formula & symmetry & case & functional & remark & result & expt. \\
\hline
CsCl-type NiAl & - & neutral N interstitial defect, simulation box of 32 atoms & PBEsol & - & density of states N(E) averaged over approximately EF ± 0.4 eV 0.398 states/eV per atom & - \\
Hf1 Se2 Te2 Zr1 & Pm & neutral interstitial Se, 24-atom supercell, elemental reference states & rev-vdW-DF2 & doubtful: it includes the strain energy of another functional's geometry & E_f 2.46 eV & - \\
zirconium platinum germanide (ZrPtGe) & F4̄3m & (110)-oriented surface, film thickness 6.5 Å & WC & doubtful: it includes the strain energy of another functional's geometry & surface energy σ 2.22 J m-2 & - \\
intermetallic Co₃Pt₂Cu₃ & P4̄m2 & - & MACE-MPA-0 (machine-learned potential) & - & ΔHf -0.02 eV atom⁻¹ & - \\
ordered CoSi₀.₂₅Ge₀.₇₅(010) surface & Cm & film thickness 9.1 Å & r2SCAN & doubtful: it includes the strain energy of another functional's geometry & surface energy σ 1.88 J m-2 & - \\
beta-Sn(001) surface & - & film thickness 8.9 Å & PBE & - & density of states N(E) averaged over approximately EF ± 0.4 eV 0.575 states/eV per atom & - \\
C1 Ge1 Si2 & Pmn2₁ & P on the C site, 12.5% P substitution & PBEsol & - & density of states N(E) averaged over approximately EF ± 0.4 eV 0.130 states/eV per atom & - \\
yttrium niobium oxide (YNbO₄) & P2/c & W on the Nb site, 1-in-4 replacement & r2SCAN & - & lattice constant a 5.111 Å; b-axis lattice constant 5.443 Å; lattice parameter c 5.305 Å; ⟨d⟩ from the doped site to its 4 NNs 1.910 Å; relative change in mean atomic volume 0.048 % & - \\
TiSi & Cmmm & (010) surface, 10.3 Å film & r2SCAN & - & electron work function 3.61 eV & - \\
1T-TiS2 & P-3m1 & under +1.5% of biaxial strain in the (0001) plane & GFN1-xTB (tight binding) & doubtful: it relaxed to a cell whose proportions differ from the given one's by over 8% & density of states N(E) averaged over approximately EF ± 0.4 eV 0.535 states/eV per atom & - \\
tantalum tungsten nitride (TaWN₂) & Pmm2 & As on the N site (next to 6 Ta), 1-in-12 replacement & PBE & - & ΔE_sub 4.61 eV & - \\
NbWSi4 & C2/m & (100) surface, 16.0 Å film & r2SCAN & doubtful: it includes the strain energy of another functional's geometry & surface energy σ 2.17 J m-2 & - \\
intermetallic InBi(101̄0) surface & P6₃/mmc & film thickness 10.8 Å & PBE+D3(BJ) & - & electron work function 4.25 eV & - \\
Cu1 In2 P1 S2 & I4̄m2 & - & PET-OMat-S (machine-learned potential) & - & mean atomic volume 23.2 Å^3/atom & - \\
iron aluminum fluoride (FeAlF₅) & Immm & (100)-oriented surface, film thickness 9.0 Å & PBE & - & average nearest-neighbor distance 1.828 Å; z_max − z_min of the slab's atomic positions 7.795 Å; closest atom–atom distance 1.733 Å & - \\
HfZr2Ti2N5 & C2/m & neutral Ti vacancy, 30-atom cell, from the pure elements & PW91 & doubtful: it includes the strain energy of another functional's geometry & E_f 2.53 eV & - \\
Hf1 S1 Se1 & - & neutral Hf vacancy in a sheet, simulation box of 36 atoms & PBE & - & conduction band minimum below the vacuum level 6.11 eV & - \\
TiGe2O6 & C222 & - & r2SCAN & - & calculated VBM–CBM gap 4.70 eV & - \\
Li2 Mg1 O8 P2 Pb1 & P3̄ & - & PBE & - & lattice constant a 5.051 Å; lattice parameter c 7.048 Å & - \\
intermetallic AgAl₃(001) surface & C2/m & film thickness 4.8 Å & PBEsol & - & electron work function 4.28 eV & - \\
Mo3 S4 Se4 W1 & Cm & neutral Se vacancy (site 2 of 4), 24-atom supercell, elemental reference states & PBE+D3(BJ) & - & E_f 3.12 eV & - \\
B2 ScRu & Pm-3m & (110) surface, 4.5 Å film & PBE & - & electron work function 4.02 eV & - \\
Ni3S4 & I41/amd & - & r2SCAN & - & lattice constant a 6.641 Å; lattice parameter c 9.392 Å & - \\
tetragonal LaOCl & - & - & PBE & - & lattice constant a 4.129 Å; lattice parameter c 6.986 Å & a = 4.117, c = 6.881 Å \\